DFT (PBE) gives Co2P (Fm-3m) a magnetic moment of 0.00 μB/atom. HSE06 hybrid DFT predicts that tetragonal LiCu4Cl5 (I-4, no. 82) has a theoretical least direct gap of 2.96 eV. r2SCAN meta-GGA predicts that tetragonal TbFe2Si2 (I4/mmm, no. 139) (remark: 4f moments left out) has a magnetic moment of 1.00 μB/atom. r2SCAN meta-GGA predicts that Gd2CuO4 (I4/mmm) has a formation energy of -2.88 eV/atom. PySCF (PBE-D3) predicts that CF3PH2 on a Ge–Ge dimer of Si(100) at +2% strain has a binding energy of the intact molecule of 0.734 eV, a barrier to moving the hydrogen of 0.425 eV, a binding energy of the split molecule of 2.00 eV and an energy released on splitting of 1.26 eV. r2SCAN+rVV10 gives Ag3TaS4 (I-42m) a formation energy of -0.52 eV/atom. r2SCAN, of the electrons alone, at long wavelengths predicts that Na3Li(CO3)2 (C2/m) has a refractive index of 1.533 and a birefringence of 0.150. Our DFT code (PBE) predicts that a surface layer of Pd3Cu on the (111) face of palladium has a d-band centre of -1.76 eV, a lowest exchange energy with the second layer of -0.19 eV, a height of OH above the scaling line of -0.03 eV and an overpotential of oxygen reduction of 1.19 V. r2SCAN+rVV10 predicts that the (112) face of tetragonal Rb2PdBr4 (rubidium tetrabromopalladate(II)) (I4/mmm, no. 139) has a surface energy of 0.19 J/m2. r2SCAN+rVV10 predicts that orthorhombic K3NbS4 (Pnma, no. 62) has a formation energy of -1.45 eV/atom. r2SCAN meta-GGA gives rhombohedral CeHfN2 (R-3m, no. 166) a formation energy of -1.87 eV/atom. r2SCAN meta-GGA gives the (120) face of orthorhombic ScOF (scandium oxide fluoride) (Fdd2, no. 43) a surface energy of 1.19 J/m2. Our DFT code (PBE-D4) gives Be ZIF with Cl at position 2 and H at 4 and 5 a stiffness under even strain of 14.7 GPa, a refractive index of 1.423 and a static permittivity of 2.21. In experiments on As2Te3 (C2/m), the band gap is 1.0 eV (298 K). HSE06 hybrid DFT predicts that α-arsenic(III) telluride (C2/m, no. 12) has a theoretical least direct gap of 0.88 eV. HSE06 hybrid DFT gives tetragonal KLiO (P4/nmm, no. 129) a theoretical band gap of 4.83 eV. Experimentally, In6WO12 (R-3) has a volume of 12.19 Å³/atom (diffraction). r2SCAN meta-GGA predicts that rhombohedral In6WO12 (R-3, no. 148) has a volume of 12.3 Å³/atom.